Q: What does r2SCAN + spin-orbit coupling give for 1T-zirconium disulfide?
A: The valence spin splitting is 0.00 meV, the valence spin splitting coefficient α is 0.00 eV Å, the conduction spin splitting is 0.00 meV and the conduction spin splitting coefficient α is 0.00 eV Å.

Q: What does r2SCAN+U give for Mn5Cr(PO4)6 (space group P1, No. 1)?
A: The electron effective mass is 1.20 electron masses.

Q: What does r2SCAN meta-GGA give for Li2CdPb (space group F-43m, No. 216)?
A: The permittivity at 633 nm (ε1) is 12 and the permittivity at 633 nm (ε2) is 19.

Q: What does r2SCAN shifted to the HSE06 gap give for TbBi2O4Cl (space group P4/mmm, No. 123)?
A: The refractive index at long wavelengths is 2.22, the electronic permittivity is 4.92, the refractive index at 589 nm is 2.30, the birefringence at long wavelengths is 0.087, the birefringence at 589 nm is 0.081 and the onset of direct absorption at 1 per μm is 2.91 eV.

Task: estimate the r2SCAN+rVV10 shifted to the HSE06 gap result for Tl2Ac2US6 (space group C2/m, No. 12).
Answer: refractive index at 589 nm (nearly perpendicular to the ab plane) 2.28, refractive index at 589 nm (at 5° from a) 2.33 and refractive index at 589 nm (along b) 2.37

Task: estimate the r2SCAN+U result for Fe3V(PO4)6 (space group R3, No. 146).
Answer: calculated whole band gap of the insulating spin 2.07 eV

Q: What does r2SCAN meta-GGA give for SrCaAuZn (space group Amm2)?
A: The mean Bader basin volume (Sr) is 21.7 Å³, the mean Bader basin volume (Ca) is 17.2 Å³, the mean Bader basin volume (Au) is 40.2 Å³ and the mean Bader basin volume (Zn) is 33.0 Å³.

Task: estimate the r2SCAN meta-GGA result for TiPd5In2 (space group I4/mmm).
Answer: states at the Fermi level 0.26 per eV per atom

Task: estimate the r2SCAN meta-GGA result for Nb5Rh6Au (space group Immm, No. 71).
Answer: volume 15.6 Å³ per atom

Q: What does r2SCAN meta-GGA give for Cs2MnFe(CN)6 (space group Fm-3m)?
A: The volume is 18.0 Å³ per atom.

Task: estimate the r2SCAN+U result for BaW4O12 (space group Im-3m).
Answer: magnetic moment 0.02 μB per atom

Task: estimate the r2SCAN meta-GGA result for La2Ga3Sn3 (space group Pmmm, No. 47).
Answer: states at the Fermi level per eV per atom of its element (La 5d) 0.40, states at the Fermi level per eV per atom of its element (La 4f) 0.13, states at the Fermi level per eV per atom of its element (Ga 4s) 0.080, states at the Fermi level per eV per atom of its element (Ga 4p) 0.30, states at the Fermi level per eV per atom of its element (Sn 5s) 0.071 and states at the Fermi level per eV per atom of its element (Sn 5p) 0.37

Q: What does r2SCAN+U shifted to the HSE06 gap give for FrMnInF6 (space group Imma, No. 74)?
A: The refractive index at long wavelengths is 1.50, the electronic permittivity is 2.24, the refractive index at 589 nm is 1.51, the birefringence at long wavelengths is 0.007, the birefringence at 589 nm is 0.007 and the Abbe number is 53.

Q: What does r2SCAN meta-GGA give for SrCa4Rh2 (space group Ima2, No. 46)?
A: The electrons per atom (filled shells, Rh 4d) is 9.1 and the band centre from the Fermi level (filled shells, Rh 4d) is -1.66 eV.

Task: estimate the r2SCAN meta-GGA result for Sc2(SeO4)3 (space group P21/c).
Answer: bulk modulus 35 GPa

Q: What does r2SCAN meta-GGA give for Sc5Ir4Si10 (space group P4/mbm, No. 127)?
A: The volume is 16.4 Å³ per atom.

Q: What does r2SCAN meta-GGA give for YMgNiPd (space group F-43m, No. 216)?
A: The nearest neighbours (Mg–Ni) is 2.85 Å, the nearest neighbours (Y–Ni) is 2.85 Å and the nearest neighbours (Y–Pd) is 2.85 Å.

Task: estimate the r2SCAN meta-GGA result for Ca2Co5Si4 (space group Fmmm).
Answer: log moment slope with log volume 2.52 and hydrostatic bulk modulus 116 GPa

Q: What does r2SCAN meta-GGA give for TiFeRhGa (space group F-43m)?
A: The bulk modulus is 184 GPa.

Q: What does r2SCAN+rVV10 give for TlIn4Br5 (space group Immm, No. 71)?
A: The electron effective mass is 0.29 electron masses.

Q: What does r2SCAN meta-GGA give for La3RhIn5 (space group P-62m)?
A: The states at the Fermi level per eV per atom of its element (La 5d) is 0.54, the states at the Fermi level per eV per atom of its element (La 4f) is 0.055, the states at the Fermi level per eV per atom of its element (Rh 4d) is 0.39, the states at the Fermi level per eV per atom of its element (In 5s) is 0.031 and the states at the Fermi level per eV per atom of its element (In 5p) is 0.33.

Task: estimate the r2SCAN+rVV10 result for Sc2S2IBr (space group Pmm2).
Answer: nearest neighbours (Sc–S) 2.56 Å, nearest neighbours (Sc–Br) 2.67 Å and nearest neighbours (Sc–I) 2.86 Å

Q: What does r2SCAN+U give for Ni2Pd3O8 (space group C2/m, No. 12)?
A: The shear modulus is 61.8 GPa, the Young's modulus is 163 GPa, the Poisson ratio is 0.32, the density is 6.59 g/cm³, the hydrostatic bulk modulus is 136 GPa and the universal anisotropy index is 0.96.

Task: estimate the r2SCAN meta-GGA result for Ba3CdTc2O9 (space group P-3m1, No. 164).
Answer: energy above hull 0.0 meV/atom, cohesive energy 5.31 eV/atom and density 6.87 g/cm³

Q: What does HSE06 hybrid DFT give for C12H16Cu2N8 (space group Fdd2, No. 43)?
A: The calculated band gap is 4.26 eV.

Q: What does r2SCAN+rVV10 give for Ba3PtSb2 (space group Pnma, No. 62)?
A: The electrons per atom (filled shells, Ba 5p) is 6.0, the band centre from the valence band top (filled shells, Ba 5p) is -13.82 eV, the electrons per atom (filled shells, Pt 5d) is 9.4, the band centre from the valence band top (filled shells, Pt 5d) is -2.64 eV, the electrons per atom (filled shells, Sb 5s) is 1.8 and the band centre from the valence band top (filled shells, Sb 5s) is -8.78 eV.

Task: estimate the r2SCAN+rVV10 result for FeIn2TeSe3 (space group P1, No. 1).
Answer: largest spin moment within a sphere 3.32 μB

Q: What does r2SCAN+rVV10 give for Na4SeS (space group I41/amd)?
A: The electron density of states mass is 0.28 m_e, the effective density of conduction states at 300 K is 3.8e+18 per cm³, the distance to the next conduction band is 1.05 eV, the hole mass is 3.2 m_e, the hole density of states mass is 8.7 m_e and the effective density of valence states at 300 K is 6.5e+20 per cm³.

Q: What does r2SCAN meta-GGA give for Ti3GeC (space group Pnma)?
A: The unscreened plasma energy of free electrons is 3.26 eV, the least unscreened plasma energy over polarisations is 1.61 eV, the lowest plasmon is 19.08 eV, the sunlight absorbed by an opaque piece is 49 %, the daylight through a 10 nm film is 27 % and the width of hyperbolic range is 0.00 eV.

Task: estimate the r2SCAN+rVV10 result for CuSiF6·4H2O (space group P21/c).
Answer: bulk modulus 26 GPa

Task: estimate the r2SCAN meta-GGA result for rock-salt magnesium selenide.
Answer: shear modulus 46.5 GPa, Young's modulus 113 GPa, Poisson ratio 0.22, density 4.18 g/cm³, hydrostatic bulk modulus 66.2 GPa and universal anisotropy index 0.01
As measured, it has a density of 4.21 g/cm³ (rock salt) and a bulk modulus of 62.8 GPa (powder, energy-dispersive X-ray diffraction under pressure).

Q: What does r2SCAN meta-GGA give for Sc4ZnC2Bi (space group P-6m2, No. 187)?
A: The field gradient Vzz (Zn) is -3.52 ×10²¹ V/m², the field gradient's asymmetry (Zn) is 0.00, the quadrupole coupling size (Zn) is 10.4 MHz, the highest NQR line (Zn) is 3.11 MHz, the field gradient Vzz (C) is 0.56 ×10²¹ V/m² and the field gradient's asymmetry (C) is 0.00.